Computed values

According to PBE, Al3P2As (11-20) [P3m1] (7.9 Å thick) has a surface energy of 0.80 J/m². According to MACE-MPA-0 (machine-learned potential), InGa3Te4 [I422] has a highest zone-centre vibration of the computed cell of 211.5 cm⁻¹. At the r²SCAN level, a (110) slab of Li4NH (lithium nitride hydride) [I41/a] (3.4 Å thick) shows an electron affinity of 1.25 eV. At the PET-OMat-S (machine-learned potential) level, delta′-niobium nitride (10-10) [P63/mmc] (10.3 Å thick) shows a surface energy of 1.77 J/m². According to HSE06@PBE, a thin (001)-oriented layer of ZrO2 (zirconia) (thickness: approx. 14 Å) has an ionization potential of 7.14 eV. At the PBE level, PbGe5 [C2/m] shows a lattice constant a of 15.81 Å, a lattice constant b of 4.133 Å, a lattice constant c of 10.18 Å, a density of 5.916 g/cm³, a mean distance to the nearest neighbour of 2.542 Å and a β of the conventional cell of 105.7 °. According to r²SCAN, a (100) slab of HfTiO4 (hafnium titanate) [C2/m] (6.0 Å thick) has an ionization potential of 8.04 eV. According to PBE, orthorhombic CsPbBr3 [Pnma] has an energy of formation of -1.42 eV per atom. According to vdW-DF, Ta substituting for Nb in NbS2 [P63/mmc] (1 in 8) (remark: doubtful: it includes the strain energy of another functional's geometry) has a substitution energy of -0.04 eV. At the GLLB-SC level, MgGeN2 (magnesium germanium nitride) [P3m1] shows a calculated band gap of 1.28 eV. In the lab, MgGeN2 (Pna21) shows a band gap of 4.28 eV (film, optical transmittance). At the PBE level, BiSbTe (11-20) [P3m1] (8.8 Å thick) shows a work function of 3.91 eV. According to HSE06, VNbO4 (110) [I41md] (4.7 Å thick) (remark: doubtful: this k-mesh is coarse for a metal) has an ionization potential of 6.90 eV. According to PBEsol, cubic spinel cadmium indate has a longitudinal speed of sound in a polycrystal of 5.315 km/s, a transverse speed of sound in a polycrystal of 2.483 km/s and an elastic Debye temperature of 344.1 K. According to PBE, Se substituting for Br in K2PtBr4 [P4/mmm] (under +2.4% of biaxial strain in the (001) plane (on the ordered crystal's own axes), 6.25% Se) has a net spin moment of the cell of 1 μB and a largest spin moment on one atom of 0.271 μB. According to PBEsol, the (100) surface of Si3C2Ge [I-4m2] (6.5 Å film) has a work function of 4.55 eV. At the PBEsol level, the (110) surface of CrRu2Si [Fm-3m] (6.2 Å film) (remark: not the ground state) shows a surface energy of 2.68 J/m².